Computed values

r²SCAN gives TaNb3Se3S3 (space group Pm) a density of states N(E) averaged over approximately EF ± 0.4 eV of 0.438 states/eV per atom, a G_Hill of 47.44 GPa, a Young's modulus E in the Hill approximation of 118.3 GPa, a Nb4Se3S3–Ta4Se3S3 mixing energy (Pm endmembers as reference) of -5.857 meV/atom, a VRH Poisson's ratio of 0.246 and a longitudinal wave speed cL in a polycrystal of 4.560 km/s.
mBEEF predicts that NiPdZn10 (space group Imm2) (remark: doubtful: it includes the strain energy of another functional's geometry) has an enthalpy of formation of -0.18 eV/atom.
GGA-PBEsol predicts that the Ta-Au compound Ta2Au (space group Fmmm) has a volume of 17.2 A^3/atom.
AM05 predicts that Al substituting for Zn in LiZn2GaS4 (space group I-42m) (1 in 8) (remark: doubtful: it includes the strain energy of another functional's geometry) has a substitution energy of 0.99 eV.
HSE06+D3(BJ) gives Nb4MoS10 (niobium molybdenum sulfide) (space group R3m) a density of states N(E) averaged over approximately EF ± 0.4 eV of 0.493 states/eV per atom.
HSE predicts that Mg4Hg6Te5S3Se2 (space group C2) has a volume of 30.1 A^3/atom.
HSE predicts that Sn substituting for Ga (next to 3 N) in GaAlNAs (space group Cm) (1 in 9) has a density of states N(E) averaged over approximately EF ± 0.4 eV of 0.094 states/eV per atom.
GGA-PBEsol predicts that a neutral Al vacancy in ZrGaAl2 (space group I4/mmm) (36-atom cell, from the pure elements) has an E_f of 2.71 eV.
r²SCAN gives the point defect Al_P[0] in In2Al2PSb3 (space group P-4m2) (32-atom supercell, elemental reference states) an E_f of 2.23 eV.
PET-OMat-S (machine-learned potential) gives the Ba-Ca-Zn-In compound BaCaZnIn (space group F-43m) a G_Hill of 13.50 GPa, a Young's modulus E in the Hill approximation of 34.71 GPa, an elastic stiffness coefficient c11 of 39.81 GPa, an elastic stiffness coefficient c12 of 20.58 GPa, an elastic stiffness coefficient c44 of 16.95 GPa and a VRH Poisson's ratio of 0.286.
r²SCAN gives the (010) surface of IrPdSi2 (iridium palladium silicide) (space group Pmc2_1) (6.1 Å thin film) an electron work function of 4.28 eV.
HSE predicts that the point defect V_Sb[0] (site 2 of 3) in InGa3AsSb3 (space group Pmm2) (32-atom supercell, elemental reference states) (remark: doubtful: it includes the strain energy of another functional's geometry) has an E_f of 2.44 eV.
rVV10 predicts that the point defect Ta_i[0] in HfTa2SnSe8 (hafnium tantalum tin selenide) (space group P2/m) (36-site supercell) has a density of states N(E) averaged over approximately EF ± 0.4 eV of 0.316 states/eV per atom.
r²SCAN gives the Nb-V-Ru-Zn compound Nb2VRu6Zn3 (space group Immm) an enthalpy of formation of -0.31 eV/atom.
SCAN+rVV10 gives In2GaP2Sb (space group I-4m2) (remark: doubtful: it includes the strain energy of another functional's geometry) an enthalpy of formation of -0.20 eV/atom.
r²SCAN predicts that Pt substituting for Ir in FeIr3 (space group Pm-3m) (16.7% Pt) (remark: doubtful) has a density of states N(E) averaged over approximately EF ± 0.4 eV of 0.793 states/eV per atom and a maximum local spin moment of 3.343 μ_B.
MACE-MPA-0 (machine-learned potential) gives Li2SrSe2 (space group P-3m1) an enthalpy of formation of -1.59 eV/atom.
HSE predicts that a free-standing 2D crystal of thiodithiazyl dichloride (remark: doubtful) has an EA of 3.95 eV.
r²SCAN predicts that Nb5As4 (niobium arsenide) (space group I4/m) has an a-axis length of 9.895 Å and a unit-cell edge length c of 3.469 Å.
AM05 predicts that the (110) surface of Ti-Ni compound Ti3Ni2 (space group P4/mmm) (4.2 Å thin film) has a density of states N(E) averaged over approximately EF ± 0.2 eV of 1.263 states/eV per atom.
HSE predicts that a neutral Ti-on-Ni antisite in BaTiNiP2 (space group I-4m2) (25-atom cell) has a calculated largest Eg near the Fermi energy of 0.201 eV and a calculated energy of the lowest unoccupied state relative to the highest occupied state of 0.000 eV.
GGA-PBEsol gives the Rh-Co-Al compound RhCo2Al3 (space group P4/mmm) a density of states N(E) averaged over approximately EF ± 0.4 eV of 0.421 states/eV per atom, a degree of spin polarisation around EF of 5.73 % and a maximum local spin moment of 0.097 μ_B.
GGA-PBEsol gives Ba2Ag2CoO2Se2 (space group I4/mmm) an a-axis length of 4.029 Å, a unit-cell edge length c of 21.06 Å, a crystal density of 7.181 g/cm3, a mean nearest-neighbour (NN) spacing of 2.490 Å and a shortest interatomic contact of 2.015 Å. Measurements on it find a = 4.223, c = 20.036 Å (298 K, diffraction).
r²SCAN predicts that the point defect C_N in In2Ga2NSb3 (space group C2) (1 out of 4) has a substitution energy of 1.65 eV.
r²SCAN gives the (110) surface of Ta2Se3 (tantalum selenide) (space group P2_1/m) (8.9 Å thin film) a mean nearest-neighbour (NN) spacing of 2.482 Å, a vertical distance between the film's topmost and bottommost nuclei of 7.989 Å and a shortest interatomic contact of 2.365 Å.
r²SCAN gives the (100) surface of Ca-Ag compound Ca2Ag (space group I4/mmm) (9.2 Å thin film) a γ_surf of 0.75 J m-2.
v2-sregTM gives the point defect Cd_Cu (4-fold site) in paramelaconite (Cu4O3) (1 out of 16) a density of states N(E) averaged over approximately EF ± 0.4 eV of 0.227 states/eV per atom, a degree of spin polarisation around EF of 5.22 %, a total magnetization of the cell of 6.381 μ_B and a maximum local spin moment of 0.557 μ_B.
DD-r²SCANH gives the point defect V_Cu[0] (site 2 of 2) in Cu2In2SiS6 (space group Cc) (44-site supercell) (remark: doubtful: a hybrid seldom loses a moment, so this one has probably kept a false state from its start) a calculated energy of the lowest unoccupied state relative to the highest occupied state of 0.000 eV, a total magnetization of the cell of 0.000 μ_B and a maximum local spin moment of 0.119 μ_B.
HSE gives the (110) surface of Sr-In-Sn compound Sr2InSn (space group Fm-3m) (8.5 Å thin film) a calculated electronic band gap of 0.00 eV.
HSE gives CsAlTe2 (space group I4/mcm) an a-axis length of 9.238 Å, a unit-cell edge length c of 7.154 Å, a crystal density of 4.516 g/cm3, a mean nearest-neighbour (NN) spacing of 2.886 Å and a shortest interatomic contact of 2.655 Å.
GGA-PBEsol gives the (001) surface of Fe-Pt compound FePt2 (space group I4/mmm) (11.3 Å thin film) an electron work function of 5.26 eV.
rev-vdW-DF2 predicts that Zr4N4BrClI2 (space group Fmm2) has a Zr2N2BrI–Zr2N2ClI mixing energy (Pmm2 endmembers as reference) of 0.111 meV/atom.